First-principles data

mBEEF gives CaMnSb2(100) [P4/nmm, no. 129] (film thickness 4.3 Å) (remark: not the ground state) a magnetic moment per atom of 1.03 μB/atom.
HISS predicts that CoCrFeGa [F-43m, no. 216] has a magnetic moment per atom of 1.45 μB/atom. In the lab, it shows a saturation moment per atom of 0.5175 μB (cubic quaternary Heusler, LiMgPdSn type, 8 K, magnetisation isotherm).